DFT results

PET-OMat-S (machine-learned potential) run on Ga4NP2As (Cm), +3% uniaxial strain along [001], other dimensions held finished: energy relative to the unstrained cell = 7.886 meV/atom, uniaxial stress, positive in tension = 4.392 GPa
r2SCAN meta-GGA run on Mn3FeCo2Ni6 (#25), +2% biaxial strain in the (001) plane (remark: doubtful: it relaxed to a cell whose proportions differ from the given one's by over 8%) finished: magnetic moment = 1.8 μB/atom
PBEsol+D3 run on Li2BeSiTe4 (P1), +3% biaxial strain in the (001) plane (remark: doubtful) finished: hole mass (harmonic mean over directions) = 0.636 m_e
HSE06+D3(BJ) run on C6H8N2O2 (#14) finished: volume = 9 Å³/atom [experiment: volume = 9.31 Å³/atom (293 K, diffraction)]
HSE06 hybrid DFT run on Pt8AgAu (#10) (remark: doubtful: it includes the strain energy of another functional's geometry) finished: formation energy = 0.0 eV/atom
PET-OMAD-S+D3(BJ) (machine-learned potential) run on Al3B4P5As2 (Imm2), +1.5% biaxial strain in the (010) plane finished: volume = 16 Å³/atom
DFT (PBEsol) run on Ti3Ta5 (#123) finished: reflectance at 589 nm = 46.23 %, refractive index at 589 nm = 2.158, refractive index at 193 nm = 0.955, extinction coefficient at 193 nm = 2.675
DFT (PBEsol) run on CsAgBr2F (I4/mmm) finished: volume = 28 Å³/atom
rSCAN run on Ge9Sn (#82), +1.6% biaxial strain in the (001) plane finished: density of states within about 0.2 eV of the Fermi level = 0.005 states/eV per atom
EV93 run on BaSrSc2F10 (#5) finished: computed band gap = 6.7 eV
r2SCAN meta-GGA run on Ge4P5N3 (R3) finished: density of states within about 0.4 eV of the Fermi level = 0.170 states/eV per atom
r2SCAN meta-GGA run on KRbLa2O4 (#187) finished: formation energy = -2.9 eV/atom